Simulation summary

formula, space group, case, experimental value, functional, remark, top optical phonon [cm-1]
CdPbS2, R3m, -, -, PBE+D3(BJ), without LO-TO splitting, 277
rhombohedral Al2S3, R-3c, "(0001) biaxial strain, ε = +1.5%", -, PBE, without LO-TO splitting, 384
hexagonal NZr, P63/mmc, uniaxially strained by -0.5% along [0001], -, r2SCAN, without LO-TO splitting, 473
Pd3Cu, I4/mmm, -, -, MACE-MPA-0 (machine-learned potential), without LO-TO splitting, 201
monoclinic Cd4ClISb6, C2, -, -, PET-OMat-S (machine-learned potential), without LO-TO splitting, 176
trigonal As2GaIn, P3m1, -, -, PBE, without LO-TO splitting, 233
tetragonal CoFe4Ni5, P4/mmm, -, -, EAM (force field), without LO-TO splitting, 305
trigonal MgO2Zn, P-3m1, uniaxially strained by -2.4% along [11-20], -, PBEsol, without LO-TO splitting, 654
monoclinic Ge2HfO8Si, C2/m, -, -, SevenNet-0+D3(BJ) (machine-learned potential), without LO-TO splitting, 812
HfZrO4, P-4m2, +1.5% biaxial strain in the (001) plane, -, LDA, without LO-TO splitting, 663
hexagonal AlInS3, P63/mmc, uniaxially strained by +0.5% along [11-20], -, PBEsol, without LO-TO splitting, 448
YSc2N3, P-3m1, -1% uniaxial strain along [0001], -, PBE, without LO-TO splitting, 607
hexagonal delafossite CuO2Sc, -, "+1.6% equibiaxial strain in (0001), other strain components zero", -, PBE, without LO-TO splitting, 691
trigonal HgPbTe2, P3m1, -, -, PET-MAD-S 1.6 (machine-learned potential), without LO-TO splitting, 133
tetragonal Hg5Se4Te, I-4m2, uniaxially strained by +2% along [001], -, MACE-MPA-0 (machine-learned potential), without LO-TO splitting, 154
tetragonal Ce2O8SiSn, I-4m2, "(110) biaxial strain, ε = +1%", -, PBE, without LO-TO splitting, 816
monoclinic O6Si2Sn, C2, uniaxially strained by +3% along [100], -, PBEsol, without LO-TO splitting, 1049
rhombohedral C3Nb2Ta, R32, "+3% uniaxial deformation along [0001], cell otherwise fixed", -, PBEsol, without LO-TO splitting, 494
antifluorite Na2O, -, -, -, r2SCAN, without LO-TO splitting, 298
alpha-Sn, Fd-3m, -, "Sn (diamond cubic (alpha-Sn), Fd-3m): highest zone-centre phonon 198 cm⁻¹ (film, 300 K, Raman spectroscopy)", optB88-vdW, without LO-TO splitting, 163
hexagonal CuMgO2, P-6m2, -, -, PBEsol, without LO-TO splitting, 535
rhombohedral Al3O6Sc, R3, -, -, PBEsol, without LO-TO splitting, 710
monoclinic NbSe2Te2Zr, P2/m, -, -, SevenNet-l3i5 (machine-learned potential), without LO-TO splitting, 227
cubic AgCuPtSn, F-43m, -, -, PET-OMat-S (machine-learned potential), without LO-TO splitting, 151